DFT results

Within WC, the (010) surface plane of Au-In-Sn compound Au6In2Sn in C2/m, #12 (d_slab = 8.0 Å) (remark: doubtful) is found to have a density of states within about 0.2 eV of the Fermi energy of 0.330 states/eV per atom.

Within r2SCAN+D3(BJ), the Pt-Pd-Cu compound PtPd2Cu in Cmcm, #63 is found to have a density of states within about 0.2 eV of the Fermi energy of 1.415 states/eV per atom.

Within r2SCAN+SOC, Sr2PdZnAl6 in R-3 is found to have a density of states within about 0.4 eV of the Fermi energy of 0.255 states/eV per atom.

Within PBEsol, a neutral S-on-Se antisite (site 2 of 2) in a sheet of Zr3S2Se4 (27-atom cell) is found to have an electron affinity of 5.24 eV.

Within r²SCAN, a silver-for-magnesium substitution in magnesium titanium carbide MgTi3C in Pm-3m, #221 (1 in every 7 substituted) is found to have a density of states within about 0.4 eV of the Fermi energy of 0.582 states/eV per atom.

The (110) surface of Ba4GaO in Pmn21 (12.4 Å film) was studied in HSE06, where its density of states within about 0.2 eV of the Fermi energy equals 0.695 states/eV per atom.

Within BEEF-vdW, a lead-for-tin substitution (site 2 of 3) in Ca-Rh-Ir-Sn compound Ca2RhIr3Sn4 in C222, #21 (1 in every 12 substituted) is found to have a density of states within about 0.4 eV of the Fermi energy of 0.510 states/eV per atom.

Within PBEsol, the (001) surface plane of barium niobium nitride Ba2NbN3 in C2/c, #15 (d_slab = 19.7 Å) is found to have a VBM depth below vacuum of 3.71 eV.

Within HSE06, the zinc aluminum selenide ZnAl2Se4 in I-42m, #121 is found to have a calculated max. energy gap near E_F of 3.091 eV and a calculated energy gap between occupied and unoccupied states of 3.091 eV. Experimentally, ZnAl2Se4 (I-4) has a band gap of 3.52 eV (13 K, optical energy gap).

Within vdW-DF3-opt2, B5GaN6 in P-62m, #189 (remark: doubtful: the cell and its end members may not have kept one structure) is found to have a mixing energy relative to BN and GaN in the P-6m2 structure of 151.7 meV per atom.

The (11-20) surface plane of barium molybdenum fluoride BaMoF6 in R-3m, #166 (d_slab = 7.5 Å) was studied in r2SCAN+D3(BJ)-ATM, where its total magnetic moment per atom equals 0.25 μB per atom.

Within PBEsol, a neutral Ir-on-Sc antisite in Sc2IrInO8 in Cmmm (24-atom cell) is found to have a density of states within about 0.4 eV of the Fermi energy of 0.490 states/eV per atom.

the Pt-Au-Zn compound Pt2AuZn6 in C2/m, #12 was studied in MACE-MPA-0 (machine-learned potential), where its bulk modulus equals 113 GPa.

melilite-type Be2Nd2O7Si was studied in MACE-MPA-0+D3(BJ) (machine-learned potential), where its volume per atom equals 11.3 Å^3/atom. Experimentally, it has a volume of 11.31 Å³/atom (diffraction).

A selenium-for-chlorine substitution (6-fold site) in ordered Cs0.5Li0.5Cl in P4/nmm, #129 (1 in every 16 substituted) was studied in r2SCAN+D4, where its ΔE_sub equals 3.64 eV.

Within r²SCAN, neutral antisite nickel on the copper sublattice in Ru-Ni-Cu-Al compound Ru2Ni3CuAl6 in P4mm, #99 (48-atom cell, μ_i = μ_i(pure element)) is found to have an E_form of -0.75 eV.

The (010) surface plane of Mg-La-Pt-Cu compound Mg4La2PtCu in Amm2, #38 (d_slab = 10.8 Å) was studied in HSE06, where its density of states within about 0.2 eV of the Fermi energy equals 0.532 states/eV per atom.

Within rev-vdW-DF2, a 2D sheet of ordered Sn0.5Ge0.5Se0.5Te0.5 in Pm, #6 (1-layer slab) is found to have a cleavage energy of 0.52 J m-2.

The (010) surface of Gd2Si2O7 in P21/c (5.5 Å film) was studied in r²SCAN, where its VBM depth below vacuum equals 6.05 eV.

HfZr3N in Pm-3m was studied in LAK, where its density of states within about 0.4 eV of the Fermi energy equals 0.793 states/eV per atom.

the strontium nickel phosphide SrNi5P2 in Immm, #71 was studied in PBEsol, where its formation energy equals -0.61 eV/atom.

Within r2SCAN+rVV10, the Sc-Au-Ag compound Sc2AuAg3 in P4mm, #99 is found to have a density of states within about 0.4 eV of the Fermi energy of 0.368 states/eV per atom.

Within r2SCAN+D3(BJ), a tellurium-for-sulfur substitution (site 4 of 4) in ordered In0.75Ga0.25Se0.5S0.5 in P3m1, #156 (1 in every 12 substituted) is found to have a unit-cell parameter a of 3.890 Å, a lattice constant c of 33.20 Å, a doped-site bond distance d_avg, averaged over the 3 nearest neighbours of 2.786 Å and a ΔV/V (per-atom volumes) of 1.748 %.

Within BEEF-vdW, a neutral hydrogen interstitial defect in barium copper silicide Ba3Cu3Si2 in R-3m, #166 (32-atom cell, μ_i = μ_i(pure element)) (remark: doubtful: it includes the strain energy of another functional's geometry) is found to have an E_form of 0.36 eV.